Formula; Space group; Case; Method; V/N [A^3/atom]; experiment
Cr8Ru; I4/mmm; -1.5% biaxial strain in the (001) plane; MACE-MPA-0 (machine-learned potential); 12; -
stannite Cu2CdGeSe4; I-42m; +2% biaxial strain in the (001) plane; DFT-r2SCAN; 23; -
PuSb (plutonium monoantimonide); Pm-3m; -; MACE-MPA-0 (machine-learned potential); 27; PuSb (Fm-3m): volume 30.15 Å³/atom (diffraction)
Cu4AlGa; Pmmm; -; DFT-HSE06; 13; -
ZrPtSi3; P2/m; -; DFT-PBEsol; 16; -
Ge7C; Pmm2; -; GFN1-xTB (tight binding); 21; -
C10H8Cl2AuI2N2; P-1; -; rVV10; 14; -
CdSnGePAs; P1; -; DFT-r2SCAN; 24; -
BaZrF6 (barium hexafluorozirconate); Fm-3m; -1.5% biaxial strain in the (110) plane; DFT-HSE06; 24; unstrained BaZrF6 (Cmme): volume 15.02 Å³/atom (293 K, diffraction)
LaPtGeN; P4/nmm; -; vdW-DF3-opt2; 18; -
Nb2WMo5; Imm2; -; DFT-r2SCAN; 16; -
NbMoSi3C5; P3m1; -; DFT-r2SCAN; 12; -
La9Ir2Sn3; P-3m1; -; PET-OMat-S (machine-learned potential); 34; -
Ni2AuSn4; R-3m; at 2.5 GPa; DFT-PBEsol; 19; -
Co4GeSi; P4/mmm; -; PET-OMat-S (machine-learned potential); 13; -
La5ZnPb3; P6_3/mcm; -0.8% biaxial strain in the (0001) plane; r²SCAN+rVV10; 32; -